Simulation summary

Calculations on the Ba_La defect in double perovskite RuLa2NaO6 (1 of 8 replaced) with PBEsol (remark: not the ground state) yield a total magnetic moment per cell of 11 Bohr magnetons and a largest atomic spin magnetic moment of 1.496 Bohr magnetons.
Calculations on monoclinic Au2AgK3As2 [C2/m, #12] with PBEsol+D3 yield a heat of formation of -0.33 eV atom⁻¹.
Calculations on the Sb_Te defect (site 1 of 4) in trigonal TiHfSe2Te2 [P3m1, #156] (1 of 12 replaced) with rVV10 yield a substitutional energy of 1.19 eV.
With LDA, we obtain for cubic TiScSr2O6 [Fm-3m, #225] a D(E) averaged from about 0.4 eV below to about 0.4 eV above EF of 0.546 states/eV per atom.
Calculations on the (010) imiterite HgAg2S2 surface (3.9 Å thick film) with PBEsol yield an ionization potential (IP) of 5.37 eV.
Calculations on ZnGa2SiAs4 [I-42m] with PBEsol yield an electron band mass of 0.05 mₑ.
Calculations on the (10-10) hexagonal IrRu3 surface [P6_3/mmc, #194] (9.3 Å thick film) with HSE06 (remark: doubtful) yield a D(E) averaged from about 0.2 eV below to about 0.2 eV above EF of 0.862 states/eV per atom.
With HSE06, we obtain for tetragonal HgAg2GeSe4 [I-42m, #121] a calculated band gap of 0.51 eV.
With LDA, we obtain for the Os_Ru defect in cubic RuMgBa2O6 [Fm-3m, #225] (1 of 4 replaced) (remark: not the ground state) a D(E) averaged from about 0.4 eV below to about 0.4 eV above EF of 0.437 states/eV per atom, a spin polarisation in the vicinity of the Fermi level of 27.83 %, a total magnetic moment per cell of 6.273 Bohr magnetons and a largest atomic spin magnetic moment of 1.200 Bohr magnetons.
Calculations on stannite CoCu2GeS4 with r2SCAN+rVV10 (remark: not the ground state) yield a largest atomic spin magnetic moment of 2.323 Bohr magnetons.
Calculations on the (110) tetragonal NiCo3Fe3 surface [I4mm, #107] (6.9 Å thick film) with PBEsol yield a calculated band gap of 0.00 eV.
With HSE06, we obtain for a vanadium-for-tantalum substitution in cubic TaAu3Se4 [P-43m, #215] (1 of 4 replaced) (remark: doubtful: it includes the strain energy of another functional's geometry) a substitutional energy of 0.79 eV.
With HSE06, we obtain for the (100) orthorhombic HgS surface [Pmmn, #59] (6.3 Å thick film) a mean nearest-neighbour distance of 2.486 angstrom, a film thickness t from the outermost nuclear positions of 4.425 angstrom and a shortest interatomic distance of 2.440 angstrom.
Calculations on the (11-20) rhombohedral Zn2CdMgTe4 surface [R3m, #160] (11.0 Å thick film) with HSE06 yield a mean nearest-neighbour distance of 2.671 angstrom, a film thickness t from the outermost nuclear positions of 9.645 angstrom and a shortest interatomic distance of 2.595 angstrom.
With r2SCAN, we obtain for the (010) orthorhombic La2Sb surface [Pnma, #62] (10.1 Å thick film) a calculated band gap of 0.00 eV. When bulk La2Sb (I4/mmm) is measured, the band gap is 0 eV (a metal, no gap).
Calculations on the Sb_Sn defect in hexagonal SnTi4MgC2 [P-6m2, #187] (1 of 4 replaced) with PBEsol yield a D(E) averaged from about 0.4 eV below to about 0.4 eV above EF of 0.605 states/eV per atom.
With r2SCAN, we obtain for the V_Ir^{×} defect in rhombohedral PtIr2Sc4 [R-3m, #166] (28-atom supercell, elemental reference states) a ΔEf of 3.10 eV.
With PET-OMat-S (machine-learned potential), we obtain for the V_Ba^{×} defect in tetragonal In6AgBa [P4/mmm, #123] (32-atom supercell, elemental reference states) a ΔEf of 2.67 eV.
Calculations on the Ga_Al defect in tetragonal Al2BeSiN4 [I-42m, #121] (1 of 16 replaced) with HSE06 (remark: doubtful: it includes the strain energy of another functional's geometry) yield a substitutional energy of 1.94 eV.
With r2SCAN, we obtain for the (100) tetragonal PtRhW surface [I4mm, #107] (11.0 Å thick film) a surface energy σ of 2.77 J/m².
With r2SCAN+rVV10, we obtain for Mg substituting for Cd (site 3 of 4) in Cd4Hg3Te7 [R3m] (1 in 12) (remark: doubtful: it includes the strain energy of another functional's geometry) a substitutional energy of -1.00 eV.
Calculations on the (11-20) rhombohedral InYSe2 surface [R3m, #160] (8.1 Å thick film) with r2SCAN+SOC (remark: doubtful: it includes the strain energy of another functional's geometry) yield a surface energy σ of 0.54 J/m².
With GAM, we obtain for NaLiPb2S3 [Cm] a cell volume per atom of 28.0 Å³ per atom.
With MACE-MPA-0+D3(BJ) (machine-learned potential), we obtain for monoclinic Zn3Mg2S4O [C2, #5] a cell volume per atom of 18.4 Å³ per atom.
With r2SCAN, we obtain for Pd substituting for Cu (6-fold site) in ScCu5 [P6/mmm] (10% Pd) a D(E) averaged from about 0.4 eV below to about 0.4 eV above EF of 0.502 states/eV per atom.
Calculations on the V_Ga^{×} defect (next to 4 P) in trigonal Ga8P3As2Sb3 [P3m1, #156] (48-atom supercell, elemental reference states) with PBEsol yield a ΔEf of 3.76 eV.
Calculations on Si substituting for P in PH4I [P4/nmm] (1 in 8) with r2SCAN+D3(BJ) yield a calculated widest DOS gap near the Fermi level EF of 4.288 eV and a calculated energy of the lowest unoccupied state relative to the highest occupied state of 0.000 eV.
Calculations on the As_P defect in orthorhombic Nb5B2P [Fmmm, #69] (1 of 4 replaced) with r2SCAN yield a unit-cell parameter a of 8.797 angstrom, a cell parameter along the b axis of 8.798 angstrom, a cell length c of 11.56 angstrom, a mean dopant–neighbour distance over the 10 closest atoms of 2.716 angstrom and a per-atom volume change ΔV/V0 of 0.769 %.
Calculations on tetragonal In5AgMg4 [P4/mmm, #123] with PBEsol yield a cell volume per atom of 21.9 Å³ per atom.
Calculations on orthorhombic Ru6La2BaSb6 [Fmmm, #69] with r2SCAN yield a cell volume per atom of 22.6 Å³ per atom.
With PBEsol, we obtain for the N_i^{×} defect in tetragonal AlNi8 [I4/mmm, #139] (Ni-rich case, periodic cell with 27 atoms) a ΔEf of 0.77 eV.
With HSE06, we obtain for the (11-20) rhombohedral ScCsS2 surface [R3m, #160] (9.6 Å thick film) a mean nearest-neighbour distance of 2.708 angstrom, a film thickness t from the outermost nuclear positions of 9.563 angstrom and a shortest interatomic distance of 2.417 angstrom.